First-principles data

Ga2Te5 (I4/m), +1.12% shear strain between [001] and [100] by r²SCAN → calculated band gap 1.28 eV; vs experiment: Ga2Te5 (I4/m): smallest direct gap 1.36 eV (film, optical absorption corrected for scattering)
Zn2GaGe (Pmma) by HISS → calculated band gap 0.00 eV
Pt2ZrS3Te3 (P3m1) by HSE06 → calculated band gap 0.00 eV
Sc2Fe2Zn (Immm) by r²SCAN → calculated band gap 0.00 eV
BaMn2Ge2 (I4/mmm) by PBEsol → calculated band gap 0.00 eV
Cu2SiSe3 (Cc), under biaxial strain of +2.25% in the (010) plane by B3LYP → calculated band gap 1.58 eV
Ca2TaO4 (I4/mmm) by TM → calculated band gap 0.00 eV
Pd2GeSi (Pmc21), in the Ni2GeSi lattice by revTPSS → calculated band gap 0.00 eV
CS2 (Pnma), under 1 GPa pressure by DD-RSH-CAM → calculated band gap 5.06 eV
BiP (R-3m), at 0.5 GPa by PBEsol → calculated band gap 0.00 eV
Ba2La2O5 (P4/mmm), in the Ba2Y2O5 lattice by HSE06 → calculated band gap 3.11 eV
Ba2CaNbS6 (C2/m), under 1 GPa pressure by optPBE-vdW → calculated band gap 0.00 eV
Fe2Pt (P-3m1) by HSE12 → calculated band gap 0.00 eV
RbKZnTe (F-43m), on the lattice of RbKHgTe by RS-DDH → calculated band gap 2.47 eV
Sc2TiCu (P4/mmm), -0.5% strain applied along the [001] axis by LDA (VWN) → calculated band gap 0.00 eV
FeAl (Pm-3m), -1% strain applied along the [110] axis by PBEsol → calculated band gap 0.00 eV; vs experiment: unstrained FeAl (Pm-3m): band gap 0 eV (metallic, no gap)